With vdW-DF, we obtain for a sheet of BiSbSeTe2 a computed minimum vertical band gap of 1.148 eV.
With PBEsol, we obtain for Hf2GeSiO8 [I-4] a computed minimum vertical band gap of 4.447 eV.
With HSE06@PBE, we obtain for SnGeSiN4 [Pm] (+1.8% shear deformation between [010] and [001]) a computed minimum vertical band gap of 2.889 eV.
With LDA, we obtain for WMo3S8 [Imm2] a computed minimum vertical band gap of 1.462 eV.
In experiments on SiO2 (P42/mnm), the optical gap is 8.75 eV (single crystal, 290 K, optical absorption threshold). Calculations on SiO2 [P6222] with AM05 yield a computed minimum vertical band gap of 5.888 eV.
With HSEsol, we obtain for Ge2SiN4 [Fd-3m] a computed minimum vertical band gap of 2.926 eV.
With HSE06@PBE, we obtain for MgZnTe2 [P-4m2] (+1.6% biaxial strain in the (110) plane) a computed minimum vertical band gap of 2.135 eV.
With LAK, we obtain for K2AuInCl6 [Fm-3m] a computed minimum vertical band gap of 0.333 eV.
With GW (G₀W₀@PBE), we obtain for Sc2Ge2Te5 [P-3m1] (2 GPa) a computed minimum vertical band gap of 0.844 eV.
Calculations on SrCaHf2O6 [P4/mmm] (4 GPa) with LDA yield a computed minimum vertical band gap of 3.734 eV.
With GLLB-SC, we obtain for W4S7Te [Cm] a computed minimum vertical band gap of 1.903 eV.
Calculations on Ga5AlPAs5 [P3m1] (+0.5% axial strain in the [1-100] direction) with HSE06@PBE yield a computed minimum vertical band gap of 1.169 eV.
With HSE06@PBE, we obtain for Sr2OI2 [Ibam] (+1% equibiaxial strain in (100), other strain components zero) a computed minimum vertical band gap of 4.332 eV.
As measured, unstrained Cs2LiYCl6 (Fm-3m) has a band gap of 7.5 eV (estimate from optical spectroscopy). Calculations on elpasolite Cs2LiYCl6 (+1% biaxial strain parallel to (110)) with HSE06@PBE yield a computed minimum vertical band gap of 6.537 eV.
With r²SCAN0, we obtain for CdSiN2 [P3m1] a computed minimum vertical band gap of 1.341 eV.
Calculations on Y2GeSiO7 [Cm] (+1.5% uniaxial strain along [001]) with HSE06@PBE yield a computed minimum vertical band gap of 6.317 eV.
When unstrained AlAs (F-43m) is measured, the smallest direct gap is 3.1 eV (0 K, at zone centre). Calculations on wurtzite AlAs (-2% biaxial strain parallel to (10-10)) with PBE0 yield a computed minimum vertical band gap of 2.956 eV.
With HSE06, we obtain for Mg2SnTiO6 [Pmm2] a computed minimum vertical band gap of 3.868 eV.
With PBE0@PBE, we obtain for WMo3Te8 [Pmm2] (+2% biaxial strain parallel to (010)) a computed minimum vertical band gap of 1.920 eV.
With r2SCAN, we obtain for Al2AsSb [P3m1] a computed minimum vertical band gap of 0.879 eV.
Experimentally, KSbS2 (C2/c) has a band gap of 1.67 eV (polycrystal, 300 K, database entry flagged as not calculated). Calculations on KSbS2 [R-3m] with WC yield a computed minimum vertical band gap of 1.329 eV.
With HSE06@PBE, we obtain for BaCa7Zn4S12 [Pm] a computed minimum vertical band gap of 3.485 eV.
With SCAN, we obtain for Ba2AlTaO6 [Fm-3m] a computed minimum vertical band gap of 4.030 eV.
Calculations on a sheet of In2PBr with rSCAN yield a computed minimum vertical band gap of 1.267 eV.
With LDA, we obtain for Sr2HfZrO6 [I4/m] (fixed Sr2HfTiO6 cell) a computed minimum vertical band gap of 4.056 eV.
With r2SCAN, we obtain for a sheet of HfSe2 a computed minimum vertical band gap of 1.827 eV.
With HSE06@PBE, we obtain for AlB3As4 [P-43m] a computed minimum vertical band gap of 1.576 eV.
Calculations on In3Ga2P2As3 [R3m] (-0.5% biaxial strain in the (0001) plane) with HSE06 yield a computed minimum vertical band gap of 0.687 eV.
Calculations on LaTaO4 [P2/c] (+1% axial strain in the [001] direction) with BLYP yield a computed minimum vertical band gap of 4.257 eV.
With HSE06@PBE, we obtain for Ba2S3 [I4_1md] a computed minimum vertical band gap of 2.638 eV.
Experiment gives MgNb2O6 (Pbcn) an optical gap of 4.2 eV (single crystal, 15 K, optical absorption edge). Calculations on MgNb2O6 [P42/mnm] with HSE06@PBE yield a computed minimum vertical band gap of 4.160 eV.
As measured, TlBiS2 (R-3m) has a band gap of 0.4 eV. Calculations on TlBiS2 [R-3m] with GW (G₀W₀@PBEsol) yield a computed minimum vertical band gap of 0.820 eV.